Ti₃S₅O in P31m, no. 157; HSE06+D3(BJ); cell volume per atom 17.3 Å³ per atom
kesterite Cu₂ZnSnSe₄ in I4̄, no. 82; PBEsol+D3(BJ); cell volume per atom 22.0 Å³ per atom [experiment: Cu2ZnSnSe4 (I-42m): volume 22.93 Å³/atom (diffraction)]
triclinic CaGe₂O₅, +1% (100) biaxial strain; HSE; cell volume per atom 11.6 Å³ per atom [experiment: unstrained CaGe2O5 (P-1): volume 11.35 Å³/atom (diffraction)]
Ba4SbI4Cl in Immm; PBEsol0+SOC; cell volume per atom 44.2 Å³ per atom
Ca₂Rh₃Ni₂B₄ in Fmmm, no. 69; SevenNet-0 (machine-learned potential); cell volume per atom 13.2 Å³ per atom
Al₂NP in R3m, no. 160, under 10 GPa; r2SCAN0; cell volume per atom 13.8 Å³ per atom
Ga3AlAsSb3 in P3m1; DFT-LDA; cell volume per atom 26.5 Å³ per atom
AlB₂N₃ in I4̄m2, no. 119, under 6 GPa; optPBE-vdW; cell volume per atom 7.3 Å³ per atom
BaSc2O2 in I4/mmm; r²SCAN; cell volume per atom 24.6 Å³ per atom
Ta2WMoC2 in Pm; PET-OMat-S (machine-learned potential); cell volume per atom 13.3 Å³ per atom
BiNbO₄ in C2/c, no. 15; PET-MAD-S 1.6 (machine-learned potential); cell volume per atom 13.2 Å³ per atom [experiment: BiNbO4 (P-1): volume 13.55 Å³/atom (diffraction)]
EuSn₂ in P3̄m1, no. 164; PET-OMat-S (machine-learned potential); cell volume per atom 31.4 Å³ per atom
Sc2InAlN4 in R-3m; rMS-RPBEl; cell volume per atom 11.2 Å³ per atom
ordered Cs₁.₅Rb₀.₅Te in P4̄m2, no. 115, +1.5% (001) biaxial strain; DFT-LDA; cell volume per atom 53.0 Å³ per atom
SnTiPtSe₆ in R3, no. 146; rVV10; cell volume per atom 24.2 Å³ per atom
Ta3PtN in Pm-3m; HSE; cell volume per atom 14.7 Å³ per atom
LuBrI₂ in P2₁/m, no. 11; HSE06+D3(BJ); cell volume per atom 34.2 Å³ per atom
RuSn in P2₁3, no. 198; HSE; cell volume per atom 16.9 Å³ per atom
In₂Al₅P₃As₄ in R3m, no. 160; HSE; cell volume per atom 23.3 Å³ per atom
Rb₂AsPSe₆ in Imm2, no. 44; PET-OMat-S (machine-learned potential); cell volume per atom 34.7 Å³ per atom
ordered Sc₀.₅Ga₀.₅N in R3̄m, no. 166, uniaxial [112̄0] strain of +1.6%; SCAN+rVV10; cell volume per atom 10.4 Å³ per atom
B₂Al₄N₃As₃ in P3m1, no. 156; vdW-DF2; cell volume per atom 15.5 Å³ per atom
BeMg2ZnS4 in P-42m; r²SCAN; cell volume per atom 19.6 Å³ per atom
GeSiC in P3m1, no. 156, uniaxial [0001] strain of -3%; r²SCAN; cell volume per atom 13.9 Å³ per atom